DFT results

rhombohedral Pd<sub>8</sub>S (space group #166)
functional: r2SCAN meta-GGA
ΔH<sub>f</sub>: -0.04 eV/atom

Co5Pt4 (space group Cmcm)
functional: r2SCAN meta-GGA
density ρ: 15.12 g/cm^3
decomposition energy ΔE<sub>d</sub> (compound minus competing phases): 50 meV/atom
energy of cohesion: 5.24 eV/atom
density of states at the Fermi level: 0.76 per eV per atom

B19 MoIr (space group Pmma)
functional: r2SCAN meta-GGA
mean formation energy of a set of vacancies: 3.11 eV

K2NiF4-type Ba<sub>2</sub>PbO<sub>4</sub>
functional: the study of doping limits (r²SCAN+rVV10, against HSE06's band edges)
p-type pinning energy relative to the VBM: 0.86 eV
n-type pinning energy below the CBM: -0.67 eV

orthorhombic MoGa<sub>2</sub> (space group #63)
functional: HSE06 hybrid DFT
density ρ: 8.66 g/cm^3
decomposition energy ΔE<sub>d</sub> (compound minus competing phases): 1 meV/atom

orthorhombic Pd<sub>3</sub>Te<sub>2</sub> (space group #63)
functional: DFT (PBEsol)
shear modulus: 29 GPa
Young's modulus E: 82 GPa

trigonal Mg<sub>3</sub>NiNb<sub>2</sub>O<sub>9</sub> (space group #150)
functional: r2SCAN meta-GGA
remark: the magnetic order is undecided
magnetization M: 0.13 Bohr magnetons per atom

LiBaSrOsO6 (space group F-43m), (110) surface
functional: r2SCAN meta-GGA
surface energy γ: 0.69 J m⁻²

WSi2N4 (space group R3m)
functional: r2SCAN meta-GGA
magnetization M: 0.00 Bohr magnetons per atom

Ti2RuIr2GeSi (space group I212121)
functional: r2SCAN meta-GGA
cell volume per atom: 15.0 Å3/atom

hexagonal Hf<sub>5</sub>Si<sub>3</sub>B (space group #193), (11-20)-oriented surface
functional: r2SCAN meta-GGA
surface energy γ: 2.16 J m⁻²

SrMgB2O5 (space group C2/c)
functional: r2SCAN meta-GGA
density ρ: 3.67 g/cm^3
decomposition energy ΔE<sub>d</sub> (compound minus competing phases): 13 meV/atom
energy of cohesion: 6.26 eV/atom
experimental value: SrMgB2O5 (P21/c): density 3.499 g/cm³ (calculated from X-ray cell, X-ray diffraction)

chalcopyrite ZnSiP<sub>2</sub>
functional: r2SCAN meta-GGA
decomposition energy ΔE<sub>d</sub> (compound minus competing phases): -156 meV/atom

half-Heusler MgCuBi (space group #216)
functional: r2SCAN meta-GGA
shear modulus: 34 GPa
Young's modulus E: 87 GPa

hexagonal NaLaY<sub>6</sub>Zr<sub>2</sub>N<sub>10</sub> (space group #187)
functional: r2SCAN meta-GGA
magnetization M: 0.00 Bohr magnetons per atom

tetragonal KBa<sub>2</sub>VO<sub>5</sub> (space group #140)
functional: r2SCAN meta-GGA
ΔH<sub>f</sub>: -2.79 eV/atom

ZrO2 (space group R-3)
functional: r2SCAN meta-GGA
K<sub>0</sub>: 134 GPa
experimental value: ZrO2 (P21/c): bulk modulus 159 GPa (powder, 298 K, synchrotron X-ray diffraction under hydrostatic pressure)

DyCu4Ag (space group F-43m, #216)
functional: r2SCAN meta-GGA
K<sub>0</sub>: 122 GPa

NiO2 (space group R-3m)
functional: r²SCAN+U
K<sub>0</sub>: 65 GPa

monoclinic CdGa<sub>4</sub>S<sub>7</sub> (space group #5)
functional: HSE06 hybrid DFT
calculated smallest direct gap: 3.12 eV

Rh (space group P63/mmc)
functional: r2SCAN meta-GGA
cell volume per atom: 13.7 Å3/atom
experimental value: Rh (Fm-3m): volume 13.75 Å³/atom (diffraction)

triclinic Mg<sub>2</sub>S<sub>2</sub>Cl<sub>3</sub> (space group #2)
functional: r2SCAN meta-GGA
ΔH<sub>f</sub>: -1.55 eV/atom

tetragonal PdSn<sub>2</sub> (space group #140)
functional: r2SCAN meta-GGA
shear modulus: 30 GPa
Young's modulus E: 82 GPa

orthorhombic Zr<sub>3</sub>Pd<sub>4</sub>P<sub>3</sub> (space group #62), (102)-oriented surface
functional: r2SCAN meta-GGA
surface energy γ: 1.68 J m⁻²

orthorhombic Zn<sub>2</sub>(NH<sub>2</sub>)F<sub>3</sub> (space group #31), (100)-oriented surface
functional: r2SCAN meta-GGA
surface energy γ: 0.31 J m⁻²

orthorhombic SrNb<sub>2</sub>Se<sub>4</sub> (space group #35)
functional: r²SCAN+rVV10
density ρ: 5.88 g/cm^3
decomposition energy ΔE<sub>d</sub> (compound minus competing phases): 24 meV/atom
energy of cohesion: 5.16 eV/atom

Li2GeSe3 (space group Cmc21)
functional: r²SCAN+rVV10
shear modulus: 13 GPa
Young's modulus E: 33 GPa

hexagonal CsAcS<sub>2</sub> (space group #194)
functional: HSE06 hybrid DFT
calculated smallest direct gap: 3.77 eV
bandgap calculated with spin–orbit coupling (SOC): 3.62 eV

tetragonal Sr<sub>3</sub>AlHO<sub>4</sub> (space group #140)
functional: r2SCAN meta-GGA
shear modulus: 60 GPa
Young's modulus E: 149 GPa

YZrGe2 (space group Pmn21)
functional: r2SCAN meta-GGA
density ρ: 6.54 g/cm^3
decomposition energy ΔE<sub>d</sub> (compound minus competing phases): 29 meV/atom
energy of cohesion: 5.29 eV/atom
density of states at the Fermi level: 0.42 per eV per atom

monoclinic CsRbGdLuO<sub>4</sub> (space group #10)
functional: r²SCAN+rVV10
ΔH<sub>f</sub>: -2.94 eV/atom

tetragonal Ba<sub>2</sub>RhH<sub>2</sub> (space group #139)
functional: r²SCAN+rVV10
remark: the magnetic order is undecided
magnetization M: 0.15 Bohr magnetons per atom